When V2N (P-31m) is measured, the formation enthalpy is -264.5 kJ/mol (298 K).
Task: estimate the PET-OMat-S (machine-learned potential) result for divanadium nitride (V2N) (I41/amd).
Answer: heat of formation -0.89 eV/atom

Q: What does PBE+D3(BJ) give for ordered Cd0.25Zn0.75Se0.5Te0.5 (Cmm2)?
A: The average volume per atom is 27.1 Å^3/atom.

As measured, TiO2 (Pbcn) has a band gap of 3.18 eV (powder, nanostructure, valence-loss EELS and UV-VIS diffuse reflectance).
Task: estimate the HSEsol result for TiO2-II (Pbcn).
Answer: calculated energy gap 4.08 eV

Q: What does PBEsol give for a film with its surfaces parallel to the (100) planes of manganese dioxide (MnO2) (about 9 Å thick, with Se for the outermost O)?
A: The DOS within ~0.2 eV of EF is 0.399 states/eV per atom, the near-EF spin polarization is 16.22 % and the maximum local spin moment is 2.834 μ_B.

Task: estimate the PBEsol result for Ti_Mn in MnAl6 (Cmcm) (1 in 4).
Answer: lattice parameter a 7.581 angstrom, lattice constant b 6.474 angstrom, lattice parameter c 8.876 angstrom, average bond length at the dopant site (10 nearest neighbors) 2.642 angstrom and relative change in mean atomic volume 3.586 %

Q: What does r2SCAN give for the (10-10) facet of YAuSn (P63mc) (12.2 Å film)?
A: The DOS within ~0.2 eV of EF is 0.420 states/eV per atom.

Task: estimate the optB88-vdW result for ordered Sc0.6Al0.4N (I4/mmm) (remark: doubtful: it includes the strain energy of another functional's geometry).
Answer: heat of formation -1.98 eV/atom

Task: estimate the PBEsol result for ordered Hf0.5Zr0.5O2 (I-4m2).
Answer: lattice parameter a 3.993 angstrom and lattice parameter c 10.58 angstrom